At the SevenNet-l3i5 (machine-learned potential) level, YTiCl6 (Fm-3m) shows a cell volume per atom of 32.5 Å3/atom. At the HSE level, Ca₂SnN₂ (C2/m) shows a cell volume per atom of 16.6 Å3/atom. At the r²SCAN level, GaSb (P2/m) shows a formation energy per atom of 0.25 eV atom⁻¹. Experimentally, GaSb (F-43m) has a formation enthalpy of -45.91 kJ/mol, or -0.2379 eV/atom (298 K, tin solution calorimetry). At the BEEF-vdW level, MgSc₂O (R3̄m) shows a formation energy per atom of -1.48 eV atom⁻¹. According to GGA-PBEsol, D0a TiCu₃ has an optical reflectivity at a wavelength of 589 nm of 52.37 %, an index of refraction at 589 nm of 3.098, a k (589 nm) of 3.037, an index of refraction at 193 nm of 1.533 and a k (193 nm) of 1.877. At the rev-vdW-DF2 level, ScSeCl (Pmmn) shows a compression modulus of 31 GPa. According to r²SCAN, orthorhombic perovskite KNbO₃ (applied [001]–[100] shear of +3%) (remark: doubtful) has a hole effective mass mh* harmonically averaged over directions of 1.606 mₑ. According to PBEsol+D3, BaZn₇O₈ (P3m1) has a calculated VBM–CBM gap of 0.78 eV.